First-principles data

orthorhombic KNa2LiGe2Si2 [#62]; r²SCAN; mass density 2.45 g/cm^3; ΔE vs. competing phases 10 meV atom⁻¹; cohesive energy 2.91 eV per atom
orthorhombic zinc palladium scandium fluoride (ZnPdScF7) [#20]; r²SCAN; calculated Eg 2.03 eV
Ni2Cr2Se5 [C2/m]; r2SCAN+rVV10 (remark: the magnetic order is undecided); net magnetic moment μ 0.67 μB per atom
tetragonal molybdenum iron aluminum silicide (MoFe3Al6Si2) [#129], (112) face; r²SCAN; surface formation energy 1.85 J m⁻²
Ti7Ge [Pma2]; r²SCAN (remark: the magnetic order is undecided); net magnetic moment μ 0.01 μB per atom
hexagonal niobium rhenium nitride (Nb2ReN3) [#189]; r²SCAN; formation energy per atom -0.85 eV per atom
orthorhombic iron oxide (Fe4O5) [#63]; r2SCAN+U; rigidity modulus 69 GPa; Young modulus 186 GPa
monoclinic V2SiO6 [#8]; r2SCAN+U; atomic volume 10.7 Å³/atom
monoclinic LaMnFeCrN4 [#9]; r²SCAN; mass density 5.71 g/cm^3; ΔE vs. competing phases 158 meV atom⁻¹; cohesive energy 5.02 eV per atom; total density of states (TDOS) at EF 0.09 per eV per atom
orthorhombic copper metasilicate (CuSiO3) [#51]; r2SCAN+U; atomic volume 11.6 Å³/atom; vs observed: CuSiO3 (R-3): volume = 15.50 Å³/atom (diffraction)
orthorhombic intermetallic Na2MgPb(110) surface [#63]; r²SCAN; work function 2.95 eV
BeSO4 [I-4]; HSE; calculated Eg 9.14 eV
tetragonal chromium telluride (Cr9Te) [#123]; r2SCAN+rVV10 (remark: the magnetic order is undecided); maximum on-site magnetic moment 3.29 μ_B; saturation magnetization 0.32 T; absolute value of the spin polarization at EF 14 %
LiMn4Ru2Pt4Cu [P4/mmm]; r²SCAN; calculated Eg 0.00 eV
tetragonal strontium copper sulfide (SrCu2S2) [#141]; r²SCAN; rigidity modulus 17 GPa; Young modulus 46 GPa
tetragonal intermetallic NiPd2Cd [#123]; GGA-PBEsol; maximum on-site magnetic moment 0.61 μ_B; saturation magnetization 0.17 T; absolute value of the spin polarization at EF 60 %; ferromagnetic stabilization energy relative to the lowest competing magnetic order 18 meV per magnetic atom
monoclinic cesium strontium tin iodide (Cs2SrSnI6) [#14]; r2SCAN+rVV10; mass density 4.54 g/cm^3; ΔE vs. competing phases 11 meV atom⁻¹; cohesive energy 3.05 eV per atom
tetragonal lithium manganese fluoride (LiMnF4) [#109]; r2SCAN+U; calculated Eg 2.05 eV
monoclinic ruthenium aluminum antimonide (Ru3AlSb4) [#10]; r2SCAN+rVV10; atomic volume 19.4 Å³/atom
Ca2RuO5 [P21/c]; r²SCAN; formation energy per atom -2.18 eV per atom
rhombohedral scandium indium oxide (ScInO3) [#148]; GW (G0W0@r2SCAN); calculated Eg 5.27 eV
trigonal cobalt manganese oxide (Co3MnO8) [#164]; r²SCAN; mass density 5.68 g/cm^3; cohesive energy 4.57 eV per atom; total density of states (TDOS) at EF 0.519 per eV per atom
Sr2Cu8Fe6O15 [C2]; r2SCAN+U; mass density 4.79 g/cm^3; ΔE vs. competing phases 57 meV atom⁻¹
BiSc2AlTe5 [P3m1]; r2SCAN+rVV10; mass density 5.78 g/cm^3; ΔE vs. competing phases 128 meV atom⁻¹; cohesive energy 3.88 eV per atom; total density of states (TDOS) at EF 0.18 per eV per atom
tetragonal intermetallic Mg2HfV [#129]; r²SCAN; atomic volume 20.1 Å³/atom
orthorhombic zinc indium tin oxide (ZnIn2SnO6) [#73]; r2SCAN+rVV10; calculated smallest direct gap 1.45 eV
tetragonal chromium niobium oxide (Cr2Nb11O8) [#139], double counting: following, bands: pbesol, kelvin: 600; PBEsol+DMFT at 600 K; magnetic-ion share of the DMFT DOS at the gap edge where that share is smaller (0 if gapless or if a wide band sets the gap) 0.00 %
monoclinic strontium magnesium indium nitride (Sr2MgIn2N4) [#12]; r²SCAN; formation energy per atom -0.56 eV per atom
trigonal calcium tin iodide (Ca2SnI3) [#164]; r2SCAN+rVV10; bulk elastic modulus 18 GPa
triclinic calcium gallium tungsten telluride (CaGa2WTe6) [#1]; r²SCAN; mass density 5.45 g/cm^3; ΔE vs. competing phases 73 meV atom⁻¹; cohesive energy 3.49 eV per atom; total density of states (TDOS) at EF 0.08 per eV per atom
PdRu2O4 [P-1]; r²SCAN; net magnetic moment μ 0.00 μB per atom
rhombohedral barium chloride (BaCl2) [#166], (02-21) face; r2SCAN+rVV10; surface formation energy 0.23 J m⁻²